DFT results

crystal & space group & method & cell volume per atom [Å³ per atom] & experiment \\
\hline
Sc2AuSi2 & P4/mbm & DFT-r2SCAN & 17 & - \\
BiAgBr4 & P2/m & r2SCAN+rVV10 & 31 & - \\
Ga2Nb5As & I4/mcm & DFT-r2SCAN & 17 & - \\
AlZrSc14 & Amm2 & DFT-r2SCAN & 24 & - \\
GaAgCuMg3Y3 & P-6 & DFT-r2SCAN & 22 & - \\
PmYNb2O8 & I-4 & DFT-r2SCAN & 13 & - \\
Sr3SeO6 & P21/c & DFT-r2SCAN & 14 & - \\
In2Au5Ba & Immm & DFT-r2SCAN & 24 & - \\
AgVS2O8 & C2/m & r2SCAN+U & 13 & - \\
Ga5Ni2Mg & Immm & DFT-r2SCAN & 16 & - \\
Pd2Sr3Ba2 & C2/m & DFT-r2SCAN & 41 & - \\
IrSrGe & P-6m2 & DFT-r2SCAN & 24 & - \\
FeY2C2 & C2/m & DFT-r2SCAN & 16 & - \\
Ag4SbSe4 & C2/m & r2SCAN+rVV10 & 22 & - \\
GaFeCl6 & Cm & r2SCAN+U+rVV10 & 28 & - \\
uranium(IV) oxysulfide & P213 & DFT-r2SCAN & 19 & UOS (P4/nmm): volume 16.48 Å³/atom (diffraction) \\
ScPdCa2O6 & P21/c & DFT-r2SCAN & 12 & - \\
Ir2Ti & Cmmm & DFT-r2SCAN & 15 & - \\
SnZn4Mg & F-43m & DFT-r2SCAN & 17 & - \\
NiLuH4 & Cmcm & DFT-r2SCAN & 8 & - \\
NdPuZn2Sb2O2 & P4mm & DFT-r2SCAN & 21 & - \\
ZnAuCuNb & P4mm & DFT-r2SCAN & 15 & - \\
AuAgTi4 & P4/mmm & DFT-r2SCAN & 17 & - \\
Co2VGe & P63/mmc & DFT-r2SCAN & 12 & - \\